Crystal & Space group & Case & measured & Method & Remark & Result \\
\hline
orthorhombic Ba$_2$OI$_2$ & Cmmm, #65 & +2% axial strain in the [010] direction & - & GGA-PBE & - & lattice constant a 6.128 Å; length of lattice vector b 15.30 Å; c-axis lattice parameter 3.887 Å; ρ$_{calc}$ 4.963 g/cc; average distance from each atom to its closest neighbor 3.060 Å; shortest center-to-vertex distance in the Ba coordination polyhedron 2.629 Å \\
monoclinic Ta$_3$V$_3$B$_8$ & Cm, #8 & - & - & r²SCAN & - & lattice constant a 14.02 Å; length of lattice vector b 3.055 Å; c-axis lattice parameter 6.348 Å; ρ$_{calc}$ 9.810 g/cc; average distance from each atom to its closest neighbor 2.010 Å; lattice angle β of the conventional cell 103.1 degrees \\
orthorhombic ordered PdIn$_{0.5}$Al$_{1.5}$ & Fmm2, #42 & - & - & GGA-PBEsol & - & lattice constant a 5.389 Å; length of lattice vector b 8.886 Å; c-axis lattice parameter 8.477 Å; ρ$_{calc}$ 6.685 g/cc; average distance from each atom to its closest neighbor 2.632 Å \\
orthorhombic ordered Nb$_4$CrSn$_{1.5}$Si$_{1.5}$ & Fmm2, #42 & - & - & GGA-PBE & - & lattice constant a 5.123 Å; length of lattice vector b 14.68 Å; c-axis lattice parameter 14.71 Å \\
tetragonal Sr$_2$NbZrO$_6$ & P4/mmm, #123 & under 12 GPa & - & GGA-PBEsol & - & lattice constant a 5.643 Å; c-axis lattice parameter 3.991 Å; ρ$_{calc}$ 5.950 g/cc; average distance from each atom to its closest neighbor 2.143 Å; Zr-site bond length averaged over the 6 nearest neighbours 2.019 Å \\
Ti10CrSb5 & I422 & - & - & GGA-PBE & - & lattice constant a 10.51 Å; c-axis lattice parameter 5.266 Å \\
rhombohedral PtNiSi$_4$ & R$\bar{3}$m, #166 & under 2.5 GPa & - & GGA-PBEsol & - & lattice constant a 3.942 Å; c-axis lattice parameter 19.20 Å; ρ$_{calc}$ 7.060 g/cc; average distance from each atom to its closest neighbor 2.352 Å; Pt-site bond length averaged over the 8 nearest neighbours 2.460 Å \\
trigonal ordered In$_{0.75}$Al$_{0.25}$P$_{0.25}$As$_{0.75}$ & P3m1, #156 & - & - & GGA-PBEsol & - & lattice constant a 4.186 Å; c-axis lattice parameter 13.76 Å; ρ$_{calc}$ 4.987 g/cc; average distance from each atom to its closest neighbor 2.528 Å \\
tetragonal Mn$_2$ReCSn & P4/mmm, #123 & under biaxial strain of -0.5% in the (001) plane & - & GGA-PBEsol & - & lattice constant a 3.880 Å; c-axis lattice parameter 4.088 Å; ρ$_{calc}$ 11.51 g/cc; average distance from each atom to its closest neighbor 2.122 Å; shortest center-to-vertex distance in the Mn coordination polyhedron 1.940 Å; longest Mn–neighbour distance in the first coordination sphere 1.940 Å \\
tetragonal Mg$_2$ZnO$_3$ & I4/mmm, #139 & under biaxial strain of +0.8% in the (001) plane & - & GGA-PBEsol & - & lattice constant a 3.020 Å; c-axis lattice parameter 12.60 Å; ρ$_{calc}$ 4.682 g/cc; average distance from each atom to its closest neighbor 2.094 Å; shortest center-to-vertex distance in the Mg coordination polyhedron 2.083 Å; longest Mg–neighbour distance in the first coordination sphere 2.136 Å \\
hexagonal Y$_3$NiAlS$_7$ & P6$_3$, #173 & under biaxial strain of -1% in the (0001) plane & - & GGA-PBE & not the ground state & lattice constant a 9.475 Å; ρ$_{calc}$ 3.987 g/cc; average distance from each atom to its closest neighbor 2.425 Å \\
orthorhombic TiPtSi & Pnma, #62 & under biaxial strain of -2.4% in the (100) plane & TiPtSi (Pnma): a = 6.335, b = 3.801, c = 7.336 Å (powder XRD, on the paper's own axes) & r²SCAN & - & lattice constant a 6.502 Å; length of lattice vector b 3.706 Å; c-axis lattice parameter 7.173 Å; ρ$_{calc}$ 10.42 g/cc; average distance from each atom to its closest neighbor 2.435 Å; shortest center-to-vertex distance in the Ti coordination polyhedron 2.609 Å \\
monoclinic ordered Al$_{0.25}$Ga$_{0.75}$Te$_{0.375}$Se$_{0.375}$S$_{0.25}$ & Pm, #6 & under 6 GPa & - & r2SCAN+D3(BJ) & - & lattice constant a 6.427 Å; length of lattice vector b 3.728 Å; c-axis lattice parameter 15.21 Å; ρ$_{calc}$ 5.267 g/cc; average distance from each atom to its closest neighbor 2.401 Å; shortest center-to-vertex distance in the Se coordination polyhedron 2.412 Å \\
rhombohedral K$_2$CaC$_2$O$_6$ & R$\bar{3}$m, #166 & under biaxial strain of -0.5% in the (0001) plane & unstrained K2CaC2O6 (bütschliite, R-3m): density = 2.61 g/cm³ (X-ray density); unstrained K2CaC2O6 (R-3m): a = 5.38, c = 18.12 Å (diffraction) & GGA-PBE & - & lattice constant a 5.417 Å; c-axis lattice parameter 18.67 Å; ρ$_{calc}$ 2.502 g/cc; average distance from each atom to its closest neighbor 1.678 Å; shortest center-to-vertex distance in the Ca coordination polyhedron 2.340 Å; longest Ca–neighbour distance in the first coordination sphere 2.340 Å \\
tetragonal La$_6$AlPb & P4/mmm, #123 & - & - & GGA-PBEsol & - & lattice constant a 4.933 Å; c-axis lattice parameter 9.871 Å; ρ$_{calc}$ 7.379 g/cc; average distance from each atom to its closest neighbor 3.455 Å \\
trigonal TaSi$_3$C$_4$ & P3m1, #156 & -3% axial strain in the [11$\bar{2}$0] direction & - & r²SCAN & - & lattice constant a 3.128 Å; c-axis lattice parameter 21.23 Å; ρ$_{calc}$ 5.891 g/cc; average distance from each atom to its closest neighbor 1.910 Å; shortest center-to-vertex distance in the Si coordination polyhedron 1.880 Å; longest Si–neighbour distance in the first coordination sphere 1.914 Å \\
Li5Ni2Mn5O12 & C2 & - & - & PBE+U & - & lattice constant a 5.174 Å; length of lattice vector b 8.968 Å; c-axis lattice parameter 9.839 Å; lattice angle β of the conventional cell 100.6 degrees \\
orthorhombic ordered Sn$_{0.5}$Ge$_{0.5}$ & Imm2, #44 & under biaxial strain of -0.5% in the (001) plane & - & GGA-PBE & - & lattice constant a 4.365 Å; length of lattice vector b 13.05 Å; c-axis lattice parameter 6.247 Å; ρ$_{calc}$ 5.358 g/cc; average distance from each atom to its closest neighbor 2.592 Å; shortest center-to-vertex distance in the Sn coordination polyhedron 2.682 Å \\
tetragonal AlGe$_2$TaO$_6$ & P4/mmm, #123 & under 20 GPa & - & GGA-PBEsol & - & lattice constant a 3.761 Å; c-axis lattice parameter 7.424 Å; ρ$_{calc}$ 7.101 g/cc; average distance from each atom to its closest neighbor 1.956 Å; shortest center-to-vertex distance in the O coordination polyhedron 1.777 Å; longest O–neighbour distance in the first coordination sphere 1.935 Å \\
cubic Laves phase CaPt$_2$ & - & - & a = 7.614 Å (MgCu2 type) & GGA-PBE & - & lattice constant a 7.710 Å; ρ$_{calc}$ 12.47 g/cc; average distance from each atom to its closest neighbor 2.883 Å \\
trigonal ordered Sn$_{0.8}$Ge$_{0.2}$Se$_2$ & P$\bar{3}$m1, #164 & - & - & PBE+D3(BJ) & - & lattice constant a 3.793 Å; c-axis lattice parameter 29.83 Å; ρ$_{calc}$ 5.973 g/cc; average distance from each atom to its closest neighbor 2.698 Å \\
HfTiSiGe & Pm & -1% biaxial strain in the (001) plane & - & GGA-PBEsol & - & lattice constant a 5.118 Å; length of lattice vector b 3.641 Å; c-axis lattice parameter 7.324 Å; ρ$_{calc}$ 8.478 g/cc; average distance from each atom to its closest neighbor 2.529 Å; shortest center-to-vertex distance in the Hf coordination polyhedron 2.598 Å \\
corundum-type Mg4Ta2O9 & P-3c1 & - & a = 5.161, c = 14.043 Å & GGA-PBEsol & - & lattice constant a 5.159 Å; c-axis lattice parameter 14.01 Å; ρ$_{calc}$ 6.200 g/cc; average distance from each atom to its closest neighbor 1.968 Å \\
hexagonal SnNbTe$_4$ & P$\bar{6}$m2, #187 & under 4 GPa & - & rev-vdW-DF2 & - & lattice constant a 3.592 Å; c-axis lattice parameter 14.17 Å; ρ$_{calc}$ 7.572 g/cc; average distance from each atom to its closest neighbor 2.914 Å; Sn-site bond length averaged over the 6 nearest neighbours 3.046 Å \\
orthorhombic In$_3$PSb$_2$ & Imm2, #44 & +1.5% axial strain in the [100] direction & - & GGA-PBEsol & - & lattice constant a 4.525 Å; length of lattice vector b 13.38 Å; c-axis lattice parameter 6.238 Å; ρ$_{calc}$ 5.443 g/cc; average distance from each atom to its closest neighbor 2.649 Å; shortest center-to-vertex distance in the Sb coordination polyhedron 2.807 Å \\
monoclinic ordered TiVSi$_{1.5}$Ge$_{0.5}$ & Pm, #6 & - & - & r²SCAN & - & lattice constant a 4.907 Å; length of lattice vector b 3.641 Å; c-axis lattice parameter 6.358 Å; ρ$_{calc}$ 5.184 g/cc; average distance from each atom to its closest neighbor 2.459 Å; lattice angle β of the conventional cell 91.43 degrees \\
monoclinic ordered In$_{0.5}$GaAl$_{0.5}$O$_3$ & Cm, #8 & under biaxial strain of +0.75% in the (010) plane & - & GGA-PBEsol & - & lattice constant a 12.35 Å; length of lattice vector b 3.079 Å; c-axis lattice parameter 6.081 Å; ρ$_{calc}$ 5.583 g/cc; average distance from each atom to its closest neighbor 1.886 Å; shortest center-to-vertex distance in the O coordination polyhedron 1.824 Å \\
monoclinic VTi$_2$ZrN$_4$ & P2/m, #10 & under biaxial strain of -2% in the (010) plane & - & GGA-PBEsol & - & lattice constant a 5.106 Å; length of lattice vector b 3.072 Å; c-axis lattice parameter 5.158 Å; ρ$_{calc}$ 6.402 g/cc; average distance from each atom to its closest neighbor 2.078 Å; shortest center-to-vertex distance in the Ti coordination polyhedron 2.037 Å \\
monoclinic ordered Hf$_{0.25}$Zr$_{0.75}$O$_2$ & C2/m, #12 & -3% axial strain in the [010] direction & - & GGA-PBEsol & - & lattice constant a 9.783 Å; length of lattice vector b 6.270 Å; c-axis lattice parameter 4.893 Å; ρ$_{calc}$ 6.419 g/cc; average distance from each atom to its closest neighbor 2.070 Å; shortest center-to-vertex distance in the O coordination polyhedron 2.060 Å \\
trigonal ordered Sc$_{0.5}$Al$_{0.5}$N & P3m1, #156 & - & - & GGA-PBE & - & lattice constant a 3.340 Å; c-axis lattice parameter 5.196 Å; ρ$_{calc}$ 3.306 g/cc; average distance from each atom to its closest neighbor 1.952 Å \\
In4Te & P-421c & - & - & GGA-PBEsol & - & lattice constant a 6.664 Å; c-axis lattice parameter 6.149 Å; ρ$_{calc}$ 7.138 g/cc; average distance from each atom to its closest neighbor 3.010 Å \\
orthorhombic TaNb$_2$ & Fmmm, #69 & under biaxial strain of -0.8% in the (001) plane & - & GGA-PBE & - & lattice constant a 3.284 Å; length of lattice vector b 4.660 Å; c-axis lattice parameter 14.20 Å; ρ$_{calc}$ 11.21 g/cc; average distance from each atom to its closest neighbor 2.851 Å; shortest center-to-vertex distance in the Nb coordination polyhedron 2.851 Å \\